Calculated properties

In the lab, HfGa2 (I41/amd) shows a volume of 17.36 Å³/atom (diffraction). r2SCAN meta-GGA predicts that orthorhombic HfGa2 (Cmcm) has a V/N of 18 Å^3/atom.
GGA-PBEsol predicts that Al4SiC4 (P63mc) (+2.25% uniaxial strain along [11-20], other dimensions held) (remark: without LO-TO splitting) has a highest Γ-point phonon frequency of 884 cm-1.